Calculated properties

LAK run on trigonal ordered Cd₀.₈₇₅Mg₀.₁₂₅Se (space group P3m1) finished: reciprocal of the direction-averaged inverse hole effective mass = 0.404 mₑ
r2SCAN meta-GGA run on L10 FeNi, +2% uniaxial strain along [001] finished: cell volume per atom = 11.2 A^3/atom; vs observed: unstrained FeNi (P4/mmm): volume 11.49 Å³/atom (diffraction)